Computed values

1. In2GeS [I-42d]: r2SCAN+rVV10 lattice thermal conductivity along the a axis at 300 K from the Boltzmann transport equation with r2SCAN 8.62 W/mK, lattice thermal cond. κ_latt ∥ b (T = 300 K, r2SCAN, Boltzmann eq.) 8.62 W/mK, lattice thermal conductivity along the c axis at 300 K (BTE, r2SCAN) 7.99 W/mK, phonon MFP at 50% of cumulative κ_L at 300 K from the Boltzmann transport equation with r2SCAN 117.1 nm, r2SCAN-BTE orientationally averaged lattice thermal conductivity at 300 K in the isotopically pure limit 8.52 W/mK, relative weight of four-phonon processes in the scattering of heat-conducting phonons at 300 K (r2SCAN Boltzmann transport) 23.1 %
2. MgCu2SiSe3S [Cm]: DFT-r2SCAN lattice thermal conductivity along the a axis at 300 K from the Boltzmann transport equation with r2SCAN 4.94 W/mK, lattice thermal cond. κ_latt ∥ b (T = 300 K, r2SCAN, Boltzmann eq.) 4.49 W/mK, lattice thermal conductivity along the c axis at 300 K (BTE, r2SCAN) 4.65 W/mK, phonon MFP at 50% of cumulative κ_L at 300 K from the Boltzmann transport equation with r2SCAN 148.6 nm, r2SCAN-BTE orientationally averaged lattice thermal conductivity at 300 K in the isotopically pure limit 4.65 W/mK, relative weight of four-phonon processes in the scattering of heat-conducting phonons at 300 K (r2SCAN Boltzmann transport) 13.0 %
3. zincblende MgS: DFT-r2SCAN lattice thermal conductivity along the a axis at 300 K from the Boltzmann transport equation with r2SCAN 43.36 W/mK, lattice thermal cond. κ_latt ∥ b (T = 300 K, r2SCAN, Boltzmann eq.) 43.36 W/mK, lattice thermal conductivity along the c axis at 300 K (BTE, r2SCAN) 43.36 W/mK, phonon MFP at 50% of cumulative κ_L at 300 K from the Boltzmann transport equation with r2SCAN 65.9 nm, r2SCAN-BTE orientationally averaged lattice thermal conductivity at 300 K in the isotopically pure limit 46.04 W/mK, relative weight of four-phonon processes in the scattering of heat-conducting phonons at 300 K (r2SCAN Boltzmann transport) 11.6 %
4. CdTe: r2SCAN+rVV10 lattice thermal conductivity along the a axis at 300 K from the Boltzmann transport equation with r2SCAN 5.52 W/mK, lattice thermal cond. κ_latt ∥ b (T = 300 K, r2SCAN, Boltzmann eq.) 5.52 W/mK, lattice thermal conductivity along the c axis at 300 K (BTE, r2SCAN) 5.52 W/mK, phonon MFP at 50% of cumulative κ_L at 300 K from the Boltzmann transport equation with r2SCAN 159.0 nm, r2SCAN-BTE orientationally averaged lattice thermal conductivity at 300 K in the isotopically pure limit 5.66 W/mK, relative weight of four-phonon processes in the scattering of heat-conducting phonons at 300 K (r2SCAN Boltzmann transport) 36.0 %; vs measured: thermal conductivity = 7.5 W/(m K) (300 K), thermal conductivity = 0.06 W/(cm K) (300 K)